First-principles data

optB88-vdW predicts that a neutral native tellurium interstitial in TaMo₃Se₄Te₄ (P1) (24-atom cell) (remark: doubtful: the cells may differ in a second way, such as a distortion that only some of them made, so their differences needn't come from the stated change) has a density of states within about 0.4 eV of the Fermi energy of 0.257 states/eV per atom.
DFT-HSE06 gives an antimony-for-germanium substitution (next to 4 Ir and 2 Pt) in Ir₃PtGe₄ (Pm) (1 in 16) a substitution energy E_sub of 0.2 eV.
DFT-HSE06 gives a slab model of the (101̄0) surface of ScZr₂Zn₆ (about 13 Å thick ({11-20} on the underlying hexagonal axes), with Mg for the outermost Zn) a calculated bandgap energy of 0.0 eV.
DFT-HSE06 predicts that a neutral Sr vacancy (15-fold site) in Sr3Ga3Al2 (P21/m) (32-atom cell) has a density of states within about 0.4 eV of the Fermi energy of 0.332 states/eV per atom.
DFT-HSE06 gives In substituting for Ge in Ag2GeSSe2 (Cmc21) (1 in 6) (remark: doubtful: it includes the strain energy of another functional's geometry) a substitution energy E_sub of 0.1 eV.
optB88-vdW gives Pd₃CuAgSb (Pm) a density of states within about 0.4 eV of the Fermi energy of 0.368 states/eV per atom.
DD-r2SCANH gives a selenium-for-tin substitution in 2H-tin(IV) sulfide (1 in 9) a calculated largest E_g near the Fermi energy of 2.451 eV and a calculated energy gap between occupied and unoccupied states of 2.451 eV. Experiment gives undoped SnS2 (P-3m1) a band gap of 2.34 eV (indirect absorption edge at 5-300 K).
DFT-PBEsol predicts that a neutral native gold interstitial in HfAuAl (P6₃/mmc) (36-atom cell) has a density of states within about 0.4 eV of the Fermi energy of 0.572 states/eV per atom.
WC predicts that K₃YCl₆ (R3̄) has a cell volume per atom of 32 Å³ per atom.
HSE12s gives the (110) surface of TaAu4 (I4/mmm) (4.1 Å film) an electron work function of 4.8 eV.
DFT-r2SCAN predicts that neutral nickel on the titanium site in TiPdNiGa (F4̄3m) (32-atom cell) has an average outward breathing displacement of the defect's nearest neighbours of 0.004 angstrom and a largest displacement of a host atom of 0.030 angstrom.
r2SCAN+D3(BJ)-ATM predicts that a (010)-oriented surface of K₃Na₂I₅ (Immm) (6.8 Å film) has a specific surface energy of 0.2 J m-2.